compound	space group	case	experimental value	method	remark	result
Sc2ZrTiCo4	P4/mmm	+1.2% biaxial strain in the (100) plane	-	r²SCAN	doubtful	lattice constant c 6.327 Å; density 6.258 g/cm³; mean distance to the nearest neighbour 2.680 Å; shortest distance from Ti to its first shell of neighbours 2.659 Å; longest distance from Ti to its first shell of neighbours 2.700 Å; strain normal to the (100) plane -0.774 %
Sr2Li2STeF2	P4mm, No. 99	-	-	r²SCAN+rVV10	doubtful: two programs disagree under rev-vdW-DF2	lattice constant c 9.137 Å
BaCu2O2	I4_1/amd, No. 141	uniaxial strain ε = +2% along [100]	unstrained BaCu2O2 (I41/amd): a = 5.722, c = 10.064 Å (diffraction)	r²SCAN	doubtful	lattice constant c 9.988 Å; shortest distance from Ba to its first shell of neighbours 2.599 Å
WInO4	P-3m1, No. 164	-3% biaxial strain parallel to (10-10)	-	HSE	-	lattice constant c 7.344 Å; density 5.509 g/cm³; mean distance to the nearest neighbour 1.888 Å; shortest distance from W to its first shell of neighbours 1.736 Å; longest distance from W to its first shell of neighbours 1.795 Å; strain normal to the (10-10) plane 2.002 %
RbYbSe2	R-3m	+1% biaxial strain in the (0001) plane	unstrained RbYbSe2 (R-3m): a = 4.137, c = 23.643 Å (single crystal, 200 K, single-crystal X-ray diffraction)	HSE	-	lattice constant c 23.67 Å; density 5.761 g/cm³; strain normal to the (0001) plane -0.605 %
Y4Zn3In	R-3m	-2% biaxial strain in the (11-20) plane	-	r²SCAN	-	lattice constant c 24.61 Å; density 6.012 g/cm³; mean distance to the nearest neighbour 2.997 Å; shortest distance from Zn to its first shell of neighbours 2.965 Å; longest distance from Zn to its first shell of neighbours 3.609 Å; strain normal to the (11-20) plane 1.173 %
Sc3Au4	I4/mmm	-	-	r²SCAN	doubtful: two programs disagree under PBEsol	lattice constant c 21.18 Å
PuGe2	P6/mmm, No. 191	-	-	GGA-PBEsol	not the ground state; doubtful	lattice constant c 3.775 Å